First-principles data

When cubic CoGaHfRh (F-43m, #216) is calculated with DFT-PBEsol, the elastic stiffness constant C12 is 173.7 GPa, the elastic stiffness constant C44 is 88.35 GPa, the maximum site-projected spin moment is 0.698 μ_B, the isotropic Poisson ratio (VRH) is 0.363, the polycrystalline P-wave velocity is 4.768 km s⁻¹ and the aggregate shear-wave velocity V_S is 2.208 km s⁻¹.

We ran DFT-PBEsol on MnAgAl2 (P4/mmm) and found that its elastic stiffness constant C12 is 46.61 GPa, its elastic stiffness constant C13 is 112.1 GPa, its elastic stiffness constant C33 is 118.3 GPa, its elastic stiffness constant C44 is 60.87 GPa, its maximum site-projected spin moment is 1.954 μ_B and its isotropic Poisson ratio (VRH) is 0.326.

We ran r2SCAN+rVV10 on trigonal manganese ditelluride (P-3m1, #164) and found that its elastic stiffness constant C12 is 23.43 GPa, its elastic stiffness constant C13 is 25.71 GPa, its elastic stiffness constant C33 is 36.34 GPa, its elastic stiffness constant C44 is 9.46 GPa, its maximum site-projected spin moment is 3.757 μ_B and its orbital contribution to the magnetic moment of the most magnetic element is 0.061 μ_B. In the lab, MnTe2 (pyrite, Pa-3) shows an ordered moment of 5 μB (for Mn).

We ran DFT-PBEsol on rhombohedral Fe2MnNi (R-3m, #166) (remark: doubtful) and found that its elastic stiffness constant C12 is 136.4 GPa, its elastic stiffness constant C13 is 85.72 GPa, its elastic stiffness constant C33 is 470.3 GPa, its elastic stiffness constant C44 is 112.3 GPa, its maximum site-projected spin moment is 1.368 μ_B and its isotropic Poisson ratio (VRH) is 0.244.

We ran DFT-PBEsol on tetragonal CoRhRu (I4mm, #107) and found that its elastic stiffness constant C12 is 91.17 GPa, its elastic stiffness constant C13 is 216.5 GPa, its elastic stiffness constant C33 is 439.2 GPa, its elastic stiffness constant C44 is 217.2 GPa, its maximum site-projected spin moment is 0.851 μ_B and its isotropic Poisson ratio (VRH) is 0.249.

When cubic IrMn2Si (F-43m, #216) is calculated with DFT-PBEsol, the elastic stiffness constant C12 is 213.8 GPa, the elastic stiffness constant C44 is 143.7 GPa, the maximum site-projected spin moment is 2.851 μ_B, the isotropic Poisson ratio (VRH) is 0.316, the polycrystalline P-wave velocity is 5.986 km s⁻¹ and the aggregate shear-wave velocity V_S is 3.104 km s⁻¹.

When MnAl2O4 spinel (Fd-3m) is calculated with hybrid DFT (HSE06) (remark: not the ground state; doubtful: two programs disagree under PBEsol), the elastic stiffness constant C12 is 166.5 GPa, the isotropic Poisson ratio (VRH) is 0.314 and the polycrystalline P-wave velocity is 8.715 km s⁻¹. As measured, it has a C12 of 164.8 GPa (single crystal, Brillouin scattering).

We ran DFT-PBEsol on hexagonal CoFePt (P-6m2, #187) and found that its elastic stiffness constant C12 is 155.7 GPa, its elastic stiffness constant C13 is 123.8 GPa, its elastic stiffness constant C33 is 478.8 GPa, its elastic stiffness constant C44 is 67.40 GPa, its maximum site-projected spin moment is 2.686 μ_B and its isotropic Poisson ratio (VRH) is 0.306.

We ran DFT-PBEsol on tetragonal Co2MoNi (I-4m2, #119) and found that its elastic stiffness constant C12 is 229.0 GPa, its elastic stiffness constant C13 is 203.2 GPa, its elastic stiffness constant C33 is 403.9 GPa, its elastic stiffness constant C44 is 164.2 GPa, its maximum site-projected spin moment is 0.712 μ_B and its isotropic Poisson ratio (VRH) is 0.296.

When cubic CrMnRuSb (F-43m, #216) is calculated with DFT-PBEsol (remark: doubtful), the elastic stiffness constant C12 is 148.2 GPa, the elastic stiffness constant C44 is 115.1 GPa, the maximum site-projected spin moment is 3.196 μ_B, the isotropic Poisson ratio (VRH) is 0.298, the polycrystalline P-wave velocity is 5.587 km s⁻¹ and the aggregate shear-wave velocity V_S is 2.995 km s⁻¹.

We ran DFT-PBEsol on tetragonal CoCuNiTi (P4mm, #99) and found that its elastic stiffness constant C12 is 201.2 GPa, its elastic stiffness constant C13 is 142.0 GPa, its elastic stiffness constant C33 is 315.6 GPa, its elastic stiffness constant C44 is 94.45 GPa, its maximum site-projected spin moment is 0.343 μ_B and its isotropic Poisson ratio (VRH) is 0.355.

We ran DFT-PBEsol on cubic AlCoRh2 (Fm-3m, #225) and found that its elastic stiffness constant C12 is 195.4 GPa, its elastic stiffness constant C44 is 120.2 GPa, its maximum site-projected spin moment is 1.982 μ_B, its isotropic Poisson ratio (VRH) is 0.340, its polycrystalline P-wave velocity is 5.934 km s⁻¹ and its aggregate shear-wave velocity V_S is 2.924 km s⁻¹.